crystal & space group & system & functional & atomic volume [Å^3/atom] & expt. \\
\hline
CuSnO2 & P4mm & -1% uniaxial strain along [100] & PBE+D3(BJ) & 15 & - \\
ordered Sn0.5Si0.5O2 & P321 & - & DFT-PBEsol & 20 & - \\
B2 N1 P1 & R3m & - & DFT (LDA) & 9 & - \\
AlN & F-43m & +2% biaxial strain in the (111) plane & vdW-DF-C09 & 11 & unstrained AlN (P63mc): volume 10.43 Å³/atom (diffraction) \\
zinc-blende AlP & - & - & PET-MAD-S 1.6 (machine-learned potential) & 21 & - \\
Hf1 N2 W1 & P-6m2 & - & DFT-PBE & 11 & - \\
Sn3GeSe4 & Pm & +0.5% biaxial strain in the (001) plane & r²SCAN+rVV10 & 27 & - \\
NiAs-type RhBi & - & - & SevenNet-l3i5 (machine-learned potential) & 22 & volume 20.55 Å³/atom (diffraction) \\
Hf1 O4 W1 & Pc & 4 GPa & DFT-PBEsol & 11 & - \\
Lu2 Mg1 O4 & I4/mmm & 4.5 GPa & MACE-MPA-0+D3(BJ) (machine-learned potential) & 11 & - \\
S1 Se5 & P1 & +2% uniaxial deformation along [001] & r²SCAN+D3(BJ) & 27 & - \\
tetragonal SiS2 & I-42d & -1.5% uniaxial deformation along [100] & SevenNet-l3i5 (machine-learned potential) & 23 & unstrained SiS2 (I-42d): volume 21.34 Å³/atom (diffraction) \\